First-principles data

We ran DFT-HSE06 on SnLi2N2 (space group #164) and found that its theoretical band gap is 3.32 eV.
When NbHoSr2O6 (space group #87) is calculated with DFT-HSE06 (remark: 4f levels left out), the theoretical band gap is 4.89 eV.
When Zn2CdTe3 (space group #44) is calculated with DFT-HSE06, the theoretical band gap is 1.90 eV.
When SnMgBi2O6 (space group #146) is calculated with r2SCANh, the theoretical band gap is 4.28 eV.
We ran DFT-HSE06 on InAgSeS (space group #9) and found that its theoretical band gap is 1.22 eV.
When Mg3TeSe2 (space group #9) is calculated with DD-r2SCANH with spin-orbit coupling, the theoretical band gap is 3.92 eV.
When WMgSrBaO6 (space group #216) is calculated with DFT-HSE06, the theoretical band gap is 4.41 eV.
When Cu2ZnSiTe2Se2 (space group C2) is calculated with DFT-HSE06, the theoretical band gap is 1.46 eV.
We ran HSE06+D3 on SnS (space group #62) and found that its theoretical band gap is 0.93 eV. Experimentally, SnS (Pnma) has a band gap of 1.01 eV (powder, diffuse reflectance spectroscopy).
When CuLaCa2F8 (space group #139) is calculated with DFT-r2SCAN, the theoretical band gap is 1.85 eV.
We ran DFT-HSE06 on Mn7F16 (space group #148) and found that its theoretical band gap is 1.46 eV.
When InCu2BSe4 (space group #121) is calculated with r2SCANh, the theoretical band gap is 0.76 eV.
We ran an optimally tuned hybrid with spin-orbit coupling on ScYSrTe4 (space group #10) and found that its theoretical band gap is 1.20 eV.
We ran DFT-HSE06 on PrKTe2 (space group #166) (remark: 4f levels left out) and found that its theoretical band gap is 1.93 eV.
When zinc-blende MgSe is calculated with DFT-HSE06, the theoretical band gap is 3.62 eV. When MgSe (F-43m) is measured, the band gap is 4.0 eV (zincblende).
When Mn2Cr3O12 (space group P21/c) is calculated with r2SCAN+U, the theoretical band gap is 1.15 eV.
We ran r2SCANh on MgAg2GeSe4 (space group #82) and found that its theoretical band gap is 1.62 eV.
We ran DD-r2SCANH on Ca5Si2N6 (space group C2/m) and found that its theoretical band gap is 4.44 eV.
We ran HSEsol on BeCd4Te5 (space group #82) and found that its theoretical band gap is 1.95 eV.
We ran rev-vdW-DF2 on Pm2TlI2 (space group #166) (remark: 4f levels left out) and found that its theoretical band gap is 0.00 eV.
We ran DFT-HSE06 on thortveitite-type In2Ge2O7 and found that its theoretical band gap is 3.82 eV. Experimentally, it has a band gap of 4.43 eV.
When ordered Mg0.75Hg0.25Te (space group #215) is calculated with DD-r2SCANH with spin-orbit coupling, the theoretical band gap is 2.10 eV.
We ran r2SCANh on ordered Mg0.5Zn0.5S (space group #33) and found that its theoretical band gap is 4.11 eV.
We ran DFT-r2SCAN on La6P5 (space group #12) and found that its theoretical band gap is 0.00 eV.
We ran DFT-HSE06 on AgCu2SbS4 (space group Pmn21) and found that its theoretical band gap is 0.54 eV.
We ran HSE06+D3 on AlMg2AgS4 (space group #31) and found that its theoretical band gap is 3.94 eV.
When α-Li2O is calculated with DFT-HSE06, the theoretical band gap is 6.64 eV. When it is measured, the band gap is 8.0 eV (single crystal).
We ran DFT-HSE06 on Li2C2 (space group #71) and found that its theoretical band gap is 4.68 eV.
When Pd13Ge2 (space group #2) is calculated with DFT-r2SCAN, the theoretical band gap is 0.00 eV.
We ran DFT-HSE06 on In3ScS6 (space group #141) and found that its theoretical band gap is 1.81 eV.
When Sn3Te2Se (space group #164) is calculated with r2SCAN+rVV10 (remark: without spin-orbit coupling), the theoretical band gap is 0.00 eV.
When Zn2Si2SbAs3 (space group #5) is calculated with G0W0 with spin-orbit coupling, the theoretical band gap is 1.41 eV.